DFT (PBEsol) gives orthorhombic Co₃AlMo₂Ti₆ [Cmmm, No. 65] a V/N of 14 Å³ per atom.
DFT (PBEsol) predicts that MgCdS2 [R3m] has a V/N of 24 Å³ per atom.
SevenNet-l3i5 (machine-learned potential) gives cubic InCoIrHf [F4̄3m, No. 216] a V/N of 16 Å³ per atom.
PET-OMAD-S (machine-learned potential) gives monoclinic CsCd₄P₂Bi [C2/m, No. 12] a V/N of 28 Å³ per atom.
MACE-MPA-0 (machine-learned potential) gives orthorhombic TiMo₄TaNb₆ [Immm, No. 71] a V/N of 17 Å³ per atom.
DFT (PBEsol) predicts that cubic HgGd [Pm3̄m, No. 221] has a V/N of 25 Å³ per atom. In experiments on it, the volume is 25.72 Å³/atom (diffraction).
MACE-MPA-0 (machine-learned potential) gives orthorhombic NiRu₄ [Immm, No. 71] a V/N of 13 Å³ per atom.
PET-OMat-S (machine-learned potential) gives monoclinic Zn₄SeTe₃ [Cm, No. 8] a V/N of 28 Å³ per atom.
HSE06 hybrid DFT gives tetragonal Ge₂Si₅C [I4̄, No. 82] a V/N of 18 Å³ per atom.
r2SCAN+D3(BJ) gives monoclinic Sn₃NbS₈ [C2/m, No. 12] a V/N of 22 Å³ per atom.
rVV10 predicts that TiTe2 [P63mc] has a V/N of 28 Å³ per atom. In experiments on TiTe2 (P-3m1), the volume is 26.76 Å³/atom (diffraction).
DFT (PBEsol) gives MgCd2ZnTe4 [Cm] a V/N of 32 Å³ per atom.
Stillinger-Weber (force field) gives orthorhombic HgCd₂S₂Se [Cmc2₁, No. 36] a V/N of 26 Å³ per atom.
r2SCAN meta-GGA gives ScTi2Co3 [P4/mmm] a V/N of 14 Å³ per atom.
SevenNet-0 (machine-learned potential) predicts that monoclinic TaCu₂LiSe₂S₂ [P2, No. 3] has a V/N of 25 Å³ per atom.
PET-MAD-S 1.6 (machine-learned potential) predicts that Ag4Al3 [Cm] has a V/N of 17 Å³ per atom.